Calculated properties

Calculations on CdZn2Se2Te (Cmc2_1) with r2SCAN+D4 (remark: without LO-TO splitting) yield a highest zone-center phonon of 217 cm⁻¹.
Calculations on Sn3S2Se4 (Cm) with PET-OMat-S+D3(BJ) (machine-learned potential) yield a formation energy of -0.4 eV per atom.
Calculations on Cd2MgBeTeSe3 (Cm) with PBEsol+D3 (remark: doubtful: it includes the strain energy of another functional's geometry) yield an energy of mixing from BeMgCd2Te4 and BeMgCd2Se4 in the P-42m structure of 15.61 meV/atom.
Calculations on Co3Si2 (R-3m) (same cell size and shape as Co3Ge2) with DFT-r2SCAN yield a magnetic moment of 0.4 μB per atom.
With DFT-HSE06, we obtain for BaZnSbH (P3m1) a formation energy of -0.8 eV per atom.
Calculations on AlKRb2F6 (P-3m1) with mBEEF yield a calculated band gap of 5.8 eV.
With WC, we obtain for Y2TeS (P6_3/mmc) a volume of 24 Å³ per atom.
With DFT-PBEsol, we obtain for Sc2ZnLi2Se4S (Cm) an electron effective mass of 1.92 electron masses.
Calculations on NbTiZr2N4 (P3m1) with PET-OMat-S (machine-learned potential) yield an elastic constant C44 of 77.91 GPa, a Poisson's ratio (Hill average) of 0.293, a longitudinal speed of sound in a polycrystal of 7.630 km/s, a transverse speed of sound in a polycrystal of 4.127 km/s and an elastic Debye temperature of 613.0 K.
With DFT-r2SCAN, we obtain for hexagonal TiB2 an elastic constant C33 of 468.1 GPa, an elastic constant C44 of 263.3 GPa, a highest zone-centre vibration of the computed cell of 893.8 cm⁻¹, a Poisson's ratio (Hill average) of 0.117, a longitudinal speed of sound in a polycrystal of 11.70 km/s and a transverse speed of sound in a polycrystal of 7.702 km/s. Experimentally, it has a C33 of 440 GPa (single crystal), a C44 of 260 GPa (single crystal, dynamic resonance), a Poisson's ratio of 0.111 (single crystal, 300 K, rectangular parallelepiped resonance), a longitudinal speed of sound of 11285 m/s (ceramic) and a transverse speed of sound of 7.32 km/s (ceramic, density 4.48 g/cm3).
Calculations on PdSnF6 (R-3) (+0.75% biaxial strain in the (0001) plane) with mBEEF yield a volume of 16 Å³ per atom.
With rVV10, we obtain for Ti3TaSe6Te2 (P2/m) (remark: without LO-TO splitting) a highest zone-center phonon of 288 cm⁻¹.
Calculations on B4CO4 (I-4) with DFT-r2SCAN yield a hole mass (harmonic mean over directions) of 1.677 m_e.
With DFT-PBEsol, we obtain for B2PAs (I-42d) (remark: doubtful) a mean electronic relative permittivity of 9.704 and a long-wavelength refractive index (mean over directions) of 3.115.
With PET-OMat-S (machine-learned potential), we obtain for Sn2Cd2PSb3 (C2) a formation energy of 0.0 eV per atom.
With OFR2, we obtain for MnRu (P4/mmm) a volume of 12 Å³ per atom.
With RS-DDH, we obtain for CaPbSe2 (R-3m) a calculated smallest direct gap of 1.996 eV.
With r2SCAN50, we obtain for AuAgCs2Te2 (P-6m2) a calculated band gap of 2.7 eV.
Calculations on TaMo4 (R-3m) with DFT-r2SCAN yield a lowest optical phonon at the zone centre (negative if imaginary) of 179.7 cm⁻¹.
With DFT-r2SCAN, we obtain for Zn2AuLaSi (Imm2) a formation energy of -0.6 eV per atom.
With DFT-r2SCAN, we obtain for Ge3C (P63mc) a resistivity from phonons at 300 K (in the basal plane) of 47.17 μΩ cm, a resistivity from phonons at 300 K (along c) of 199.6 μΩ cm, an electron-phonon coupling constant λ of 0.326 and an electrons' mean free path at 300 K of 7.905 nm.
With rVV10, we obtain for SeP2O6F2 (P-3) (remark: doubtful) an electron effective mass of 3.37 electron masses.
With HSE06+D3(BJ), we obtain for GaInTe2S (Cm) a formation energy of -0.5 eV per atom.
With DFT-r2SCAN, we obtain for Al2In4AsSb5 (P3m1) (+1% equibiaxial strain in (0001)) a lattice constant a of 4.541 Å, a lattice constant c of 21.88 Å, a density of 5.089 g/cm³, a mean distance to the nearest neighbour of 2.717 Å, a shortest distance from As to its first shell of neighbours of 2.647 Å and a longest distance from As to its first shell of neighbours of 2.732 Å.